First-principles data

[HSE06+D3] cubic SiB6 (remark: D3 may have made this false): V/N = 9.7 A^3/atom; vs measured: volume 10.06 Å³/atom (diffraction)
[PBE] rocksalt NaI: enthalpy of formation = -1.28 eV per atom; vs measured: formation enthalpy -288 kJ/mol, or -1.49 eV/atom (298 K)
[SCAN] CdSnP2 chalcopyrite: lattice parameter a = 5.911 Å, c-axis length = 11.592 Å; vs measured: a = 5.9, c = 11.518 Å (chalcopyrite, 298 K)
[HSE06+D3] NaOsO3 (Pnma): calculated energy band gap = 1.71 eV; vs measured: band gap 0.1 eV (extrapolated to 0 K, by optical conductivity)
[optB86b-vdW] Bi2O2Se (I4/mmm): V/N = 18.7 A^3/atom; vs measured: volume 18.49 Å³/atom (diffraction)
[PBE0] Heusler Pd2ZrIn: enthalpy of formation = -0.88 eV per atom
[BEEF-vdW, with its ensemble's spread] Mn3O4 (I41/amd): enthalpy of formation = -1.75 eV per atom; vs measured: formation enthalpy -1387 kJ/mol (298 K)
[vdW-DF2] Bi2ZnB2O7 (Pba2): bulk modulus B = 89 GPa
[HSE06] ScSI (Pmmn): calculated energy band gap = 2.88 eV
[r2SCAN+D3] NaAlGe (P4/nmm): enthalpy of formation = -0.27 eV per atom
[r2SCAN+D3] marcasite-type FeSe2: longitudinal sound speed c_l = 6.09 km s⁻¹, shear sound velocity = 3.81 km s⁻¹, T_D = 491 K; vs measured: Debye temperature 366 K (calorimetric, near 0 K, from T^3 law)
[HSE06] LiCu3TiS4 (P-43m), on the r2SCAN structure: calculated energy band gap = 2.58 eV; vs measured: band gap 2.23 eV (powder, diffuse reflectance)
[revPBE] Tl6SI4 (P4/mnc) (remark: it relaxed far from the starting structure): V/N = 48.4 A^3/atom; vs measured: volume 36.69 Å³/atom (293 K, diffraction)
[SCAN] cubic diamond (C): lattice parameter a = 3.552 Å; vs measured: a = 3.56 Å (diamond)
[vdW-DF-cx] Y-123 (Ba2YCu3O7): enthalpy of formation = -1.98 eV per atom; vs measured: formation enthalpy -2660 kJ/mol (solution calorimetry)
[MS2] cubic NaClO3: V/N = 14.1 A^3/atom; vs measured: volume 14.12 Å³/atom (diffraction)
[r2SCAN] β-GaS (P6_3/mmc): enthalpy of formation = -0.78 eV per atom; vs measured: formation enthalpy -46.4 kcal/mol (298 K, combustion calorimetry)
[revPBE+D3] zincblende CuI (remark: without LO-TO splitting): highest phonon wavenumber at q = 0 (without LO–TO splitting) = 151 cm⁻¹; vs measured: highest zone-centre phonon 126 cm⁻¹ (300 K, inelastic neutron scattering)
[evGW0] 1T-ZrS2 (P-3m1), on the r2SCAN+rVV10 structure: calculated energy band gap = 2.06 eV; vs measured: band gap 1.78 eV (single crystal, optical absorption)
[PBEsol] Cu2ZnSiS4 (Pmn2_1): V/N = 17.5 A^3/atom; vs measured: volume 18.26 Å³/atom (296 K, diffraction)
[BLYP] full-Heusler Ru2TiSn: lattice parameter a = 6.385 Å
[HSE06] rocksalt EuTe (Fm-3m): elastic stiffness coefficient c33 = 85.0 GPa, elastic stiffness coefficient c44 = 16.2 GPa, elastic stiffness coefficient c66 = 16.2 GPa; vs measured: C44 16.3 GPa (single crystal, 77.6 K, ultrasonic velocities)
[PBEsol] B2 CoAl (Pm-3m): elastic stiffness coefficient c33 = 326 GPa, elastic stiffness coefficient c44 = 153 GPa, elastic stiffness coefficient c66 = 153 GPa
[LC-ωPBE] wurtz-stannite AgCd2GaS4, on the r2SCAN structure: calculated direct gap E_g^dir = 7.10 eV; vs measured: optical gap 2.15 eV (orthorhombic, 300 K)
[BLYP] ordered Ba0.5Sr0.5TiO3 (Fm-3m): V/N = 13.0 A^3/atom
[r2SCANh] Y5Pb3 (P6_3/mcm): V/N = 29.3 A^3/atom
[HSE06] claudetite I (As2O3), on the r2SCAN+rVV10 structure: calculated direct gap E_g^dir = 5.23 eV; vs measured: band gap 4.0 eV (monoclinic)
[HSE06+D3] zircon-type NdVO4: maximum phonon frequency at Γ with the non-analytical term correction = 993 cm⁻¹
[r2SCAN+D4] LiZnN (F-43m): V/N = 9.5 A^3/atom; vs measured: volume 9.67 Å³/atom (diffraction)
[PBEsol] Pb3Bi2S6 (Cmcm): calculated direct gap E_g^dir = 0.59 eV
[PBE] LaPt (Cmcm): V/N = 25.6 A^3/atom
[r2SCAN0] stannite-type Cu2ZnSnSe4: calculated direct gap E_g^dir = 1.60 eV; vs measured: Cu2ZnSnSe4 (I-4): band gap 1.0 eV (direct)